crystal; space group; case; theory; result; experiment
HfGeS; P4/nmm; -; HSEsol+SOC; electronic density of states near the Fermi level (within about 0.2 eV) 0.080 states/eV per atom; -
Zr3SeTe5; P3m1, no. 156; (0001) plane strained biaxially by -1.6%; mBEEF; theoretical bandgap 0.00 eV; -
Al5N2As3; Cm, no. 8; -; PET-OMAD-S (machine-learned potential); K0 98 GPa; -
Rb2CaCd2Te4; C2/m; on the lattice of Cs2CaCd2Te4; evGW0@PBEsol; theoretical smallest direct gap 2.347 eV; -
KCd4Sb3; P4/mmm; -; LC-ωPBE; V/N 30.0 Å^3/atom; -
BaCa2PSb; P4mm; -; DFT (r2SCAN); theoretical bandgap 1.93 eV; -
KNaTe; P-62m, no. 189; -; hybrid DFT (HSE06); theoretical smallest direct gap 1.859 eV; -
InAu; I4_1/amd, no. 141; -; HISS; electronic density of states near the Fermi level (within about 0.2 eV) 0.302 states/eV per atom; -
ZrSe; Cmcm, no. 63; -; SevenNet-0 (machine-learned potential); V/N 20.5 Å^3/atom; -
Y2N; R-3m, no. 166; -; vdW-DF-cx; electronic density of states near the Fermi level (within about 0.2 eV) 1.002 states/eV per atom; -
magnesium tantalate (MgTa2O6); Amm2, no. 38; -; hybrid DFT (HSE06); theoretical bandgap 5.46 eV; MgTa2O6 (P42/mnm): optical gap 4.28 eV (at an unstated temperature, from the absorption edge in transmission, on a single crystal)
ordered In0.6Ga0.2Al0.2P; Cm, no. 8; -; hybrid DFT (HSE06); theoretical smallest direct gap 1.994 eV; -